DFT results

Q: What does rev-vdW-DF2 give for Pb2ZnTe3 (I-4m2, no. 119) (remark: doubtful: the gap is so narrow that the bands may be inverted)?
A: The directionally averaged hole effective mass (harmonic mean) is 0.401 m_0.

Task: estimate the DFT-r2SCAN result for Ba3P (P6_3/mcm, no. 193) (at 4 GPa) (remark: without LO-TO splitting).
Answer: highest phonon wavenumber at q = 0 (without LO–TO splitting) 272 cm⁻¹

Task: estimate the DFT-PBE result for CrTiZrN3 (Imm2, no. 44) (-2% biaxial strain in the (001) plane).
Answer: DOS near E_F (about ±0.2 eV) 0.356 states/eV per atom, spin polarization around the Fermi energy -11.43 %, highest spin moment of any atom 2.028 Bohr magnetons, strain energy 12.73 meV/atom and mean in-plane normal stress in the tension-positive convention -10.11 GPa

Q: What does DFT (LDA) give for InGaAl2O6 (Cm, no. 8) (-1% biaxial strain in the (001) plane)?
A: The electron band mass is 0.30 m_0.

Q: What does DFT-r2SCAN give for a two-dimensional (2D) nanosheet of ZrTaMo2Se8?
A: The workfunction is 5.66 eV.

Task: estimate the DFT-PBE result for Al6N5Sb (P3m1, no. 156).
Answer: ΔH_f -1.10 eV atom⁻¹

Q: What does rev-vdW-DF2 give for Zn3PbO4 (R3m, no. 160)?
A: The theoretical band-gap energy is 0.94 eV.

Q: What does DFT-PBE give for W2Ag (Fmmm, no. 69) (+0.75% uniaxial strain along [100])?
A: The largest W–ligand distance in the first coordination shell is 3.266 Å and the mean transverse strain ε_trans is -0.330 %.

Task: estimate the PET-OMAD-S (machine-learned potential) result for YAlN2 (P3m1).
Answer: bulk modulus B_0 125 GPa

Q: What does LAK give for ilmenite-type MnGeO3 (R-3) (at 10 GPa)?
A: The directionally averaged hole effective mass (harmonic mean) is 2.713 m_0 and the highest spin moment of any atom is 4.492 Bohr magnetons.
When MnGeO3 (R-3) at ambient pressure is measured, the ordered moment is 4.6 μB (for Mn, 4.2 K, time-of-flight neutron powder diffraction).

Task: estimate the DFT-r2SCAN result for WMoN2 (P3m1, no. 156) (-2.4% biaxial strain in the (0001) plane).
Answer: V/N 9.8 Å³ per atom

Task: estimate the DFT (LDA) result for As3N5 (Imm2) (-2.4% biaxial strain in the (100) plane).
Answer: theoretical band-gap energy 1.21 eV

Task: estimate the DFT-r2SCAN result for IrNiSi2 (Pmm2, no. 25) (+2% biaxial strain in the (001) plane, other dimensions held).
Answer: theoretical band-gap energy 0.00 eV

Task: estimate the DFT-PBEsol result for cubic Laves phase LuAl2 (remark: without LO-TO splitting).
Answer: highest phonon wavenumber at q = 0 (without LO–TO splitting) 431 cm⁻¹

Q: What does DFT (LDA) give for a sheet of MoSe2?
A: The ΔH_f is -0.69 eV atom⁻¹.

Task: estimate the rVV10 result for 3R-WSe2.
Answer: lowest zone-center optical phonon frequency (negative if imaginary) 164.0 cm⁻¹

Task: estimate the revPBE result for HfZrMo2N4 (Pmm2, no. 25).
Answer: DOS near E_F (about ±0.2 eV) 0.307 states/eV per atom

Task: estimate the rev-vdW-DF2 result for Mo4S3Se4Te (P3m1).
Answer: ΔH_f -0.73 eV atom⁻¹

Q: What does DFT-PBE give for PtPdNi2Si4 (Pm, no. 6) (-2% biaxial strain in the (100) plane)?
A: The V/N is 13.4 Å³ per atom.

Q: What does DFT-PBEsol give for Ti4CN3 (C2/m) (+0.8% uniaxial strain along [100])?
A: The V/N is 9.5 Å³ per atom.

Task: estimate the DFT-PBE result for TiTaRu2 (P4/mmm).
Answer: mass per unit volume 11.72 g/cm³, mean nearest-neighbour distance 2.690 Å, lattice constant a 3.097 Å, cell length c 6.364 Å and ⟨d⟩ from the Ta site to its 14 NNs 2.907 Å

Q: What does PET-MAD-S 1.6+D3(BJ) (machine-learned potential) give for Ga2AlN3 (P3m1, no. 156) (-1.2% uniaxial strain along [11-20])?
A: The strain energy is 1.578 meV/atom and the uniaxial tensile stress (negative in compression) is -3.849 GPa.

Q: What does DFT-PBEsol give for Nb4VC5 (R-3m) (+1% biaxial strain in the (11-20) plane)?
A: The V/N is 10.7 Å³ per atom.

Task: estimate the MS2 result for VAsF (P3m1, no. 156).
Answer: DOS near E_F (about ±0.2 eV) 0.554 states/eV per atom